At the DFT-PBE level, stishovite (SiO2) shows a theoretical width of the largest electronic gap close to EF of 5.405 eV and a theoretical highest occupied to lowest unoccupied eigenvalue gap of 5.405 eV. Experimentally, it has an optical gap of 8.75 eV (single crystal, 290 K, optical absorption threshold).